{"formula": "Sn3N4", "sg": "P31c", "xc": "PBEsol", "lattice parameter a [Å]": 9.106, "unit-cell parameter c [Å]": 6.590, "density ρ [g/cm3]": 5.785, "mean distance to the closest neighbouring atom [Å]": 2.030, "distance from tin to the closest atom in its first coordination shell [Å]": 2.025, "longest Sn–neighbour distance in the first coordination sphere [Å]": 2.060, "experiment": "Sn3N4 (γ, spinel, Fd-3m): density 7.42 g/cm³"}
{"formula": "Sr₄PdPb", "sg": "Pmn2₁", "case": "-3.6% [010] uniaxial strain", "xc": "PBE", "lattice parameter a [Å]": 5.411, "cell parameter along the b axis [Å]": 8.024, "unit-cell parameter c [Å]": 10.15, "density ρ [g/cm3]": 5.003, "mean distance to the closest neighbouring atom [Å]": 3.220, "distance from lead to the closest atom in its first coordination shell [Å]": 3.379}
{"formula": "Ba₂ZnSb₂", "sg": "Ibam", "xc": "PBEsol", "lattice parameter a [Å]": 7.134, "cell parameter along the b axis [Å]": 14.04, "unit-cell parameter c [Å]": 6.910, "density ρ [g/cm3]": 5.598, "mean distance to the closest neighbouring atom [Å]": 2.983, "distance from zinc to the closest atom in its first coordination shell [Å]": 2.756, "experiment": "a = 7.192, b = 14.133, c = 6.96 Å (200 K, diffraction, on the paper's own axes)"}
{"formula": "Ni₃Al₄", "sg": "C2/m", "xc": "PBEsol", "lattice parameter a [Å]": 11.24, "cell parameter along the b axis [Å]": 3.843, "unit-cell parameter c [Å]": 4.770, "density ρ [g/cm3]": 4.810, "mean distance to the closest neighbouring atom [Å]": 2.394, "lattice angle β of the conventional cell [degrees]": 107.9}
{"formula": "MnP-type nickel monosilicide", "sg": "Pnma", "case": "biaxially strained by +1.2% in the (001) plane", "xc": "PBEsol", "lattice parameter a [Å]": 5.143, "cell parameter along the b axis [Å]": 3.416, "unit-cell parameter c [Å]": 5.436, "density ρ [g/cm3]": 6.037, "mean distance to the closest neighbouring atom [Å]": 2.273, "distance from nickel to the closest atom in its first coordination shell [Å]": 2.273, "experiment": "NiSi (orthorhombic Pnma): a = 5.186, b = 3.331 Å (Pnma setting, powder XRD, on the paper's own axes); unstrained NiSi (B31 (MnP type), Pnma): density 5.86 g/cm³"}
{"formula": "NbMoO₅", "sg": "Amm2", "case": "biaxially strained by -2.4% in the (001) plane", "xc": "PBEsol", "lattice parameter a [Å]": 3.704, "cell parameter along the b axis [Å]": 3.739, "unit-cell parameter c [Å]": 13.18, "density ρ [g/cm3]": 4.891, "mean distance to the closest neighbouring atom [Å]": 1.865, "distance from niobium to the closest atom in its first coordination shell [Å]": 1.797}
{"formula": "rutile hafnia", "case": "biaxially strained by -1% in the (001) plane", "xc": "PBE", "lattice parameter a [Å]": 4.811, "unit-cell parameter c [Å]": 3.245, "density ρ [g/cm3]": 9.307, "mean distance to the closest neighbouring atom [Å]": 2.079, "distance from oxygen to the closest atom in its first coordination shell [Å]": 2.079, "longest O–neighbour distance in the first coordination sphere [Å]": 2.093, "experiment": "unstrained HfO2 (phase not stated): density 10.1 g/cm³"}
{"formula": "TiTa8AlC6", "sg": "P-6m2", "case": "-1.2% biaxial strain in the (0001) plane", "xc": "PBEsol", "lattice parameter a [Å]": 3.066, "unit-cell parameter c [Å]": 24.70, "density ρ [g/cm3]": 13.17, "mean distance to the closest neighbouring atom [Å]": 2.265, "distance from carbon to the closest atom in its first coordination shell [Å]": 2.147, "longest C–neighbour distance in the first coordination sphere [Å]": 2.220}
{"formula": "Sn2GeSiO8", "sg": "Cmmm", "case": "+2.4% uniaxial strain along [001]", "xc": "PBEsol", "lattice parameter a [Å]": 6.295, "cell parameter along the b axis [Å]": 6.458, "unit-cell parameter c [Å]": 6.167, "density ρ [g/cm3]": 6.175, "mean distance to the closest neighbouring atom [Å]": 1.868, "distance from germanium to the closest atom in its first coordination shell [Å]": 1.843}
{"formula": "thortveitite-type manganese(II) pyrophosphate", "xc": "PBE", "lattice parameter a [Å]": 6.741, "cell parameter along the b axis [Å]": 8.682, "unit-cell parameter c [Å]": 4.608, "density ρ [g/cm3]": 3.590, "mean distance to the closest neighbouring atom [Å]": 1.661, "lattice angle β of the conventional cell [degrees]": 103.2, "experiment": "a = 6.62, b = 8.578, c = 4.538 Å (powder, 296 K, X-ray diffraction, on the paper's own axes), density 3.71 g/cm³ (monoclinic, 298 K)"}
{"formula": "Bi₇Br₃", "sg": "C2/m", "xc": "PBEsol", "lattice parameter a [Å]": 17.98, "cell parameter along the b axis [Å]": 4.983, "unit-cell parameter c [Å]": 7.487, "density ρ [g/cm3]": 8.601, "mean distance to the closest neighbouring atom [Å]": 2.993, "lattice angle β of the conventional cell [degrees]": 101.6}
{"formula": "BiCuSeO", "sg": "P4/nmm", "case": "under 16 GPa pressure", "xc": "PBE", "lattice parameter a [Å]": 3.836, "unit-cell parameter c [Å]": 8.334, "density ρ [g/cm3]": 9.954, "mean distance to the closest neighbouring atom [Å]": 2.364, "distance from copper to the closest atom in its first coordination shell [Å]": 2.436, "longest Cu–neighbour distance in the first coordination sphere [Å]": 2.712, "experiment": "BiCuSeO (P4/nmm) at ambient pressure: density 8.9 g/cm³ (298 K, theoretical density from cell); BiCuSeO (ZrCuSiAs-type tetragonal, P4/nmm) at ambient pressure: a = 3.921, c = 8.913 Å (powder, XRD refinement)"}
{"formula": "Na₆GeS", "sg": "P6̄m2", "case": "under 1 GPa pressure", "xc": "PBEsol", "lattice parameter a [Å]": 5.014, "unit-cell parameter c [Å]": 8.849, "density ρ [g/cm3]": 2.091, "mean distance to the closest neighbouring atom [Å]": 2.886, "distance from sodium to the closest atom in its first coordination shell [Å]": 2.839, "longest Na–neighbour distance in the first coordination sphere [Å]": 3.301}
{"formula": "In₂SSe₂", "sg": "P3̄m1", "xc": "r2SCAN+D3(BJ)", "lattice parameter a [Å]": 3.905, "unit-cell parameter c [Å]": 9.407, "density ρ [g/cm3]": 5.610, "mean distance to the closest neighbouring atom [Å]": 2.672, "distance from indium to the closest atom in its first coordination shell [Å]": 2.626, "longest In–neighbour distance in the first coordination sphere [Å]": 2.859}
{"formula": "FeCo₃Si₄", "sg": "R3", "xc": "PBEsol", "lattice parameter a [Å]": 6.222, "unit-cell parameter c [Å]": 7.600, "density ρ [g/cm3]": 6.745, "mean distance to the closest neighbouring atom [Å]": 2.286}
{"formula": "TaW₄Mo₃", "sg": "Cmmm", "case": "+1% [010] uniaxial strain", "xc": "r2SCAN", "lattice parameter a [Å]": 3.176, "cell parameter along the b axis [Å]": 4.559, "unit-cell parameter c [Å]": 17.86, "density ρ [g/cm3]": 15.46, "mean distance to the closest neighbouring atom [Å]": 2.728, "distance from molybdenum to the closest atom in its first coordination shell [Å]": 2.716}